Simulation summary

[r²SCAN+rVV10] GaTiAsO6 (Pna21): average volume per atom = 9.7 Å^3/atom
[r²SCAN] CaNb6Ga (Pmma): average volume per atom = 19.9 Å^3/atom
[r²SCAN+rVV10] AlZr2Se6 (P21/m): average volume per atom = 26.8 Å^3/atom
[r²SCAN+rVV10] Mo3N4 (C2/m): average volume per atom = 10.2 Å^3/atom
[r²SCAN+U] MgCo2O3 (Cmmm): average volume per atom = 9.6 Å^3/atom
[r²SCAN+U] NiMnO2 (Pnnm): average volume per atom = 10.1 Å^3/atom
[r²SCAN+rVV10] Mg3NiSb (R3m): average volume per atom = 21.3 Å^3/atom
[r²SCAN+rVV10] Na2MgSc2Te5 (P3m1): average volume per atom = 28.3 Å^3/atom
[HSE] wurtzite ZnSe (P63mc): average volume per atom = 23.2 Å^3/atom [expt.: volume 22.39 Å³/atom (diffraction)]
[r²SCAN] BaHfWO6 (P312): average volume per atom = 15.8 Å^3/atom
[r²SCAN] Al2NbO5 (P-1): average volume per atom = 11.3 Å^3/atom
[r²SCAN+rVV10] CoGaNbS4 (Pm): average volume per atom = 19.1 Å^3/atom
[r²SCAN] Ga2ZrO3 (P21/c): average volume per atom = 14.7 Å^3/atom
[r²SCAN] ZrSnGe (Cmcm): average volume per atom = 20.6 Å^3/atom
[r²SCAN+U] AlVO2(BO3) (Cmc21): average volume per atom = 9.3 Å^3/atom
[r²SCAN+rVV10] Mg2NiP2 (I4/mmm): average volume per atom = 15.8 Å^3/atom
[r²SCAN+rVV10] BiSnF5 (P21): average volume per atom = 15.4 Å^3/atom
[r²SCAN+rVV10] ZnInTe (P3m1): average volume per atom = 28.9 Å^3/atom
[r²SCAN+U] AgCrVO4 (P21/m): average volume per atom = 11.1 Å^3/atom
[r²SCAN] Be8BC2N (P4/mmm): average volume per atom = 6.9 Å^3/atom
[r²SCAN] Sc2Rh5AlB2 (P4/mmm): average volume per atom = 14.0 Å^3/atom
[r²SCAN] HfV2Co (R-3m): average volume per atom = 14.7 Å^3/atom
[r²SCAN] SrCO3 (P62): average volume per atom = 19.7 Å^3/atom [expt.: SrCO3 (Pnma): volume 12.76 Å³/atom (diffraction)]
[r²SCAN+rVV10] Fe4S3 (P63): average volume per atom = 17.1 Å^3/atom
[r²SCAN] Ba2(AsO4)F (C2/m): average volume per atom = 16.7 Å^3/atom
[r²SCAN] Ti3CdC2 (P-3m1): average volume per atom = 13.3 Å^3/atom
[r²SCAN] CoAgGe (P21/c): average volume per atom = 14.8 Å^3/atom
[r²SCAN] ThIr3B2 (P6/mmm): average volume per atom = 13.9 Å^3/atom [expt.: volume 13.84 Å³/atom (diffraction)]
[r²SCAN+U] BaLa2MnO6 (Cm): average volume per atom = 15.9 Å^3/atom
[r²SCAN+rVV10] Bi2Cu2Se5 (P63/mmc): average volume per atom = 24.6 Å^3/atom
[r²SCAN] SrZr2VN5 (Cmc21): average volume per atom = 12.5 Å^3/atom
[r²SCAN] TaSi2 (Fddd), non-spin-polarized: average volume per atom = 14.6 Å^3/atom [expt.: TaSi2 (P6422): volume 14.47 Å³/atom (diffraction)]